Simulation summary

crystal & symmetry & case & method & atomic volume [Å³ per atom] & measured \\
\hline
BaFe$_{2}$As$_{2}$ & I4/mmm & - & r2SCAN & 21.5 & volume 20.43 Å³/atom (293 K, diffraction) \\
LaGe$_{2}$ & Cmcm & - & r2SCAN & 25.0 & - \\
2H-BaMnO$_{3}$ & P6$_{3}$/mmc & - & r²SCAN+U & 13.7 & volume 13.54 Å³/atom (diffraction) \\
Cs$_{3}$Ti$_{8}$O$_{16}$ & C2/m & - & r2SCAN & 14.6 & - \\
Sc31GaSe32S16 & C2/m & - & r²SCANh & 23.1 & - \\
LiZnTi$_{4}$O$_{8}$ & F$\bar{4}$3m & - & r2SCAN & 10.7 & - \\
CuAl$_{2}$VN$_{4}$ & I$\bar{4}$2m & - & r²SCAN+rVV10 & 10.6 & - \\
Zn$_{5}$InTe$_{6}$ & R3m & - & r2SCAN & 29.1 & - \\
Sr$_{4}$HfO$_{6}$ & R$\bar{3}$c & - & r2SCAN & 15.7 & - \\
Ba$_{8}$ScHf$_{3}$Ta$_{4}$O$_{24}$ & Pm$\bar{3}$m & - & r2SCAN & 14.1 & - \\
Gd8RhTa7O30(O2) & C2 & - & r2SCAN & 12.6 & - \\
W$_{2}$Co & P4$_{2}$/mnm & - & r2SCAN & 14.1 & - \\
KSbO$_{3}$ & Pm$\bar{3}$m & - & r2SCAN & 12.4 & KSbO3 (R-3): volume 15.11 Å³/atom (diffraction) \\
ZnGaAlGeN4 & P21 & - & r2SCAN & 11.2 & - \\
Th$_{2}$Co$_{14}$B & P4$_{2}$/mnm & - & r2SCAN & 12.8 & - \\
Ac$_{12}$Mg$_{8}$Ir$_{5}$ & F$\bar{4}$3m & - & PBEsol & 30.2 & - \\
Rh$_{2}$TiGa & C2/m & - & PBEsol & 13.9 & - \\
Be$_{13}$C$_{5}$N$_{2}$ & C2 & - & r2SCAN & 6.8 & - \\
NbVO$_{5}$ & P4/n & treated as non-magnetic & r²SCAN+rVV10 & 12.9 & - \\
CoZn$_{3}$Ga & R$\bar{3}$m & - & r2SCAN & 16.2 & - \\
Ra$_{3}$GaN$_{3}$ & P4/mmm & - & r2SCAN & 25.5 & - \\
Cu$_{2}$Al$_{2}$Si$_{3}$P$_{4}$Se$_{4}$ & P$\bar{4}$ & - & HSEsol & 19.9 & - \\
Li$_{11}$CuMo$_{6}$O$_{24}$ & P1 & - & HSE06 & 13.9 & - \\
PrPaO$_{4}$ & Pbcm & - & r2SCAN & 15.0 & - \\